DFT results

According to DFT (PBEsol), potassium (Fm-3m, no. 225) has an a of 6.557 Å, a mass density of 0.921 g/cm³ and a mean nearest-neighbour distance of 4.637 Å. When K (Im-3m) is measured, the density is 0.862 g/cm³ (at STP). At the PBE+D3(BJ) level, PbBi6Te10 (R-3m, no. 166) (-1.5% biaxial strain in the (0001) plane) shows an a of 4.336 Å, a c-axis length of 103.5 Å, a mass density of 8.093 g/cm³, a mean nearest-neighbour distance of 3.100 Å, a smallest first-neighbour distance of tellurium of 3.051 Å and a largest Te–ligand distance in the first coordination shell of 3.231 Å. Experiment gives unstrained PbBi6Te10 (R-3m) a = 4.403, c = 102.54 Å (diffraction). At the DFT (PBEsol) level, LiAgCl2 (R-3m, no. 166) (+1.6% uniaxial strain along [1-100]) shows an a of 3.760 Å, a c-axis length of 18.35 Å, a mass density of 4.161 g/cm³, a mean nearest-neighbour distance of 2.600 Å, a smallest first-neighbour distance of silver of 2.709 Å and a largest Ag–ligand distance in the first coordination shell of 2.723 Å. According to r2SCAN meta-GGA, SnWO5 (Pmc21, no. 26) (-1% uniaxial strain along [001]) has an a of 3.437 Å, a b-axis lattice constant of 11.87 Å, a c-axis length of 5.381 Å, a mass density of 5.787 g/cm³, a mean nearest-neighbour distance of 1.845 Å and a smallest first-neighbour distance of oxygen of 1.708 Å. At the DFT-LDA level, a nanosheet of BiSb3S6 shows an a of 3.854 Å, a b-axis lattice constant of 6.715 Å, a mean nearest-neighbour distance of 2.640 Å, a z_max − z_min of the atomic positions of 6.485 Å, a smallest first-neighbour distance of sulfur of 2.536 Å and a largest S–ligand distance in the first coordination shell of 2.969 Å. According to r2SCAN meta-GGA, Pb2Si (Imm2, no. 44) (+0.75% uniaxial strain along [100]) has an a of 4.535 Å, a b-axis lattice constant of 13.65 Å, a c-axis length of 6.520 Å, a mass density of 7.279 g/cm³, a mean nearest-neighbour distance of 2.740 Å and a smallest first-neighbour distance of lead of 2.689 Å. According to rev-vdW-DF2, 2H graphite (carbon) (-0.8% biaxial strain in the (0001) plane) has an a of 2.446 Å, a c-axis length of 6.628 Å, a mass density of 2.323 g/cm³, a mean nearest-neighbour distance of 1.412 Å, a smallest first-neighbour distance of carbon of 1.412 Å and a largest C–ligand distance in the first coordination shell of 1.412 Å. When unstrained C (graphite, P63/mmc) is measured, a = 2.456, c = 6.706 Å. When unstrained C (hexagonal diamond (lonsdaleite, 2H), P63/mmc) is measured, the density is 3.52 g/cm³ (theoretical density from lattice constants). According to DFT (PBEsol), FeCoPt (C2/m) has an a of 8.596 Å, a b-axis lattice constant of 2.641 Å, a c-axis length of 7.315 Å, a mass density of 13.63 g/cm³, a mean nearest-neighbour distance of 2.566 Å and a cell angle beta (conventional cell) of 114.6 °.